DFT results

PET-OMAD-S (machine-learned potential) run on SnGeN2 (space group Ima2) finished: volume = 13.8 Å³ per atom
PW91 run on K₂O₆S₂Zn (space group R3̄m, No. 166) finished: volume = 14.3 Å³ per atom
MACE-MPA-0 (machine-learned potential) run on C₂Hf₂NZr (space group C2, No. 5) finished: volume = 12.4 Å³ per atom
GGA-PBEsol run on Si3C (space group P-4m2) finished: volume = 14.6 Å³ per atom
GGA-PBE run on As₅Ga₂In₃ (space group Cm, No. 8) finished: volume = 27.2 Å³ per atom
MACE-MPA-0 (machine-learned potential) run on NbO₄Ti (space group P4̄2₁m, No. 113) finished: volume = 11.5 Å³ per atom
PET-OMat-S+D3(BJ) (machine-learned potential) run on TiO2 (space group P42/nmc) finished: volume = 9.9 Å³ per atom; vs expt.: TiO2 (P42/mnm): volume 10.40 Å³/atom (diffraction)
DFT-LDA run on NbO₅Ta (space group Amm2, No. 38) finished: volume = 13.5 Å³ per atom
GGA-PBE run on C₂MgO₆Sr (space group Pmc2₁, No. 26) finished: volume = 11.7 Å³ per atom
r2SCAN+D3(BJ) run on Al₃As₃Ga₃PSb₂ (space group P31m, No. 157) finished: volume = 23.9 Å³ per atom
GGA-PBEsol run on Ge₃Si (space group Pmn2₁, No. 31) finished: volume = 22.1 Å³ per atom
GGA-PBEsol run on Mg3As2P4 (space group P-43m) finished: volume = 22.2 Å³ per atom
MACE-MPA-0 (machine-learned potential) run on AlInN₂ (space group R3̄m, No. 166) finished: volume = 10.7 Å³ per atom
GGA-PBE run on AsB₂Sb (space group P3m1, No. 156) finished: volume = 16.2 Å³ per atom
GGA-PBE run on AgCuNiSn (space group F4̄3m, No. 216) finished: volume = 15.4 Å³ per atom
GGA-PBE run on Bi₄Ni₃ (space group C2/m, No. 12) finished: volume = 21.5 Å³ per atom